DFT results

monoclinic Y7In2Se3 (space group C2/m) (under biaxial strain of -1.5% in the (001) plane) was studied in DFT-r2SCAN, where its longest distance from Se to its first shell of neighbours equals 2.905 Å and its strain normal to the (001) plane equals 1.488 %.
Within vdW-DF-cx, rhombohedral Ta3WSeTe7 (space group R3m) (remark: doubtful: it includes the strain energy of another functional's geometry) is found to have an energy of formation of -0.23 eV/atom.
Within SOGGA11, monoclinic C8H6Se2 (space group P21/c) (remark: doubtful: it includes the strain energy of another functional's geometry) is found to have an energy of formation of 0.18 eV/atom.
rhombohedral Ag3CuSe2 (space group R32) was studied in r²SCAN-L (remark: doubtful: it includes the strain energy of another functional's geometry), where its energy of formation equals -0.10 eV/atom.
Within TM, cubic Zr3Pd (space group Pm-3n) is found to have a volume of 20.2 Å³/atom.
CaLi4P2 (space group R-3m) was studied in DFT-r2SCAN, where its volume equals 16.5 Å³/atom.
Mn2CdGa (space group P4/mmm) was studied in DFT (LDA), where its energy of formation equals 0.26 eV/atom.
Within LAK, cubic Co (space group Pm-3n) is found to have a density of states within about 0.2 eV of the Fermi level of 0.949 states/eV per atom, a spin polarisation near the Fermi level of -74.40 % and a largest spin moment on one atom of 1.978 μB. When Co (P63/mmc) is measured, the ordered moment is 1.72 μB (for Co, 0 K, neutron diffraction).
Within DFT-PBEsol, trigonal In2Al4P5Sb (space group P3m1) (remark: doubtful: the gap is so narrow that the bands may be inverted) is found to have a mean electron mass of 0.36 m_e.
tetragonal Ta2Co (space group I4/mcm) (+2% biaxial (110) strain at constant perpendicular cell length) was studied in PET-MAD-S 1.6 (machine-learned potential), where its energy relative to the unstrained cell equals 16.12 meV/atom and its mean in-plane stress, positive in tension equals 8.033 GPa.
Lu2CN2O2 (space group P63/mmc) was studied in SCAN, where its mean electron mass equals 0.62 m_e.
rhombohedral Bi2LaInO6 (space group R3) was studied in DFT-r2SCAN (remark: doubtful), where its hole mass (harmonic mean over directions) equals 4.037 m_e.
tetragonal Cu2BaNb2O7 (space group I4/mmm) was studied in MACE-MPA-0 (machine-learned potential), where its volume equals 13.3 Å³/atom.
rhombohedral ordered Sn0.5Ge0.5Se0.5Te0.5 (space group R3m) (+2% biaxial (10-10) strain at constant perpendicular cell length) was studied in DFT-r2SCAN, where its energy relative to the unstrained cell equals 4.736 meV/atom and its mean in-plane stress, positive in tension equals 1.362 GPa.
Within DFT-HSE06, tetragonal Ba4CuAgIn2O8 (space group I4/mmm) is found to have a computed band gap of 0.00 eV.
rhombohedral ordered Zn0.75Hg0.25S0.5Se0.5 (space group R3m) was studied in evGW0@PBEsol, where its computed smallest direct gap equals 1.632 eV.
Within DFT-r2SCAN, trigonal Ba2MnO3 (space group P-3m1) (8 GPa) is found to have a volume of 16.0 Å³/atom. Experiment gives Ba2MnO3 (Cc) at ambient pressure a volume of 17.88 Å³/atom (diffraction).
ScSiTe3 (space group P-31m) was studied in PET-OMAD-S+D3(BJ) (machine-learned potential), where its volume equals 27.1 Å³/atom.
Within DFT-r2SCAN, orthorhombic Ba2GaSn2 (space group Cmc21) is found to have a density of 5.194 g/cm³, a mean distance to the nearest neighbour of 3.068 Å, a lattice constant a of 4.656 Å, a lattice constant b of 18.68 Å, a lattice constant c of 8.555 Å and a mean distance from the Sn site to its first shell of neighbours of 3.288 Å.
tetragonal MoPt5Cu4 (space group P4/mmm) (under biaxial strain of +1% in the (001) plane) was studied in EAM (force field), where its energy relative to the unstrained cell equals 0.959 meV/atom and its mean in-plane stress, positive in tension equals 1.127 GPa.
trigonal Ce2HfO6 (space group P-3m1) (uniaxial strain ∥ [0001]: -3%, transverse dimensions constant) was studied in DFT-r2SCAN, where its hole mass (harmonic mean over directions) equals 1.728 m_e, its energy relative to the unstrained cell equals 12.07 meV/atom and its uniaxial stress, positive in tension equals -9.915 GPa.
tetragonal PbIn2Se2Te2 (space group I-4m2) was studied in WC (remark: doubtful: the average over energy may be far from the value at the Fermi level itself, and can even change the other way), where its density of states within about 0.2 eV of the Fermi level equals 0.394 states/eV per atom.
Within DFT (LDA), rhombohedral Al2B2P3Sb (space group R3m) (remark: doubtful: it includes the strain energy of another functional's geometry) is found to have an energy of formation of -0.17 eV/atom.
rhombohedral ordered Ba0.5Ca1.5Rh3Cu (space group R3m) (-2.4% strain applied along the [0001] axis) was studied in r²SCAN+SOC, where its density of states within about 0.4 eV of the Fermi level equals 0.846 states/eV per atom.